crystal	symmetry	system	method	result	observed
B2 CoGa	Pm-3m, #221	-	r2SCAN meta-GGA	mean atomic volume 11.6 Å3/atom	volume 11.92 Å³/atom (diffraction)
CaO6Sn2Sr	I-42m, #121	-	r2SCAN meta-GGA	effective mass of electrons 0.31 mₑ	-
B2CoMnP2	Pm, #6	-	DFT (PBE)	D(E) averaged from about 0.2 eV below to about 0.2 eV above E_F 0.548 states/eV per atom; spin polarization P close to the Fermi level 2.48 %; maximum spin magnetic moment on a single atom 1.009 μB	-
NiAs-type chromium antimonide	-	+2% uniaxial strain along [11-20], other dimensions held	DFT (PBE)	D(E) averaged from about 0.2 eV below to about 0.2 eV above E_F 0.550 states/eV per atom; mean Fermi velocity ⟨v_F⟩ 4.630 10⁵ m/s; spin polarization P close to the Fermi level 37.12 %; maximum spin magnetic moment on a single atom 2.907 μB; elastic strain energy 3.178 meV atom⁻¹; uniaxial stress (tension positive) 2.406 GPa	unstrained CrSb (NiAs type, P63/mmc): ordered moment 2.8 μB (for Cr, neutron diffraction)
GeO6Zr2	C222, #21	-	vdW-DF-C09	effective mass of electrons 0.67 mₑ	-
C3CrMoTa	P3m1, #156	-	r2SCAN meta-GGA	D(E) averaged from about 0.2 eV below to about 0.2 eV above E_F 0.442 states/eV per atom; spin polarization P close to the Fermi level 13.41 %; maximum spin magnetic moment on a single atom 2.035 μB	-
GeMgO5V	P-1, #2	-	PBE+U	heat of formation -2.50 eV atom⁻¹	-
AlIn3N6Sc2	Pm, #6	-1% uniaxial strain along [100]	r2SCAN meta-GGA	distance from N to its farthest first-shell neighbor 2.383 Å; average transverse strain 0.252 %	-
antimony sulfoiodide	Pnma, #62	+1% biaxial strain in the (001) plane	PBE+D3(BJ)	effective mass of electrons 0.33 mₑ	-
CGeSi4	Imm2, #44	+3% uniaxial strain along [100], other dimensions held	WC	D(E) averaged from about 0.2 eV below to about 0.2 eV above E_F 0.089 states/eV per atom	-
InGa3PAs3	Pmm2	+3% uniaxial strain along [010], other dimensions held	HSE03	calculated E_gap 0.55 eV	-
boron nitride	P-6m2, #187	-	GW (G0W0 from PBE)	calculated E_gap 5.97 eV	optical gap 6.04 eV (deep-UV cryogenic micro-photoluminescence of the exciton)
body-centered cubic niobium	-	-	RPBE	calculated E_gap 0.00 eV	band gap 0 eV (a metal, no gap)
MgO2Zn	R3m, #160	-2.25% biaxial strain in the (10-10) plane	DFT (PBEsol)	elastic strain energy 7.339 meV atom⁻¹; average in-plane stress (tensile positive) -4.256 GPa	-
CGeSiSn	Pmm2, #25	at 20 GPa	RPBE	D(E) averaged from about 0.2 eV below to about 0.2 eV above E_F 0.218 states/eV per atom; mean Fermi velocity ⟨v_F⟩ 9.355 10⁵ m/s	-
layered LiCoO2	R-3m	+1.5% uniaxial strain along [0001], other dimensions held	PET-OMAD-S (machine-learned potential)	softest optical mode frequency at q = 0 (negative if unstable) 226.8 cm⁻¹	-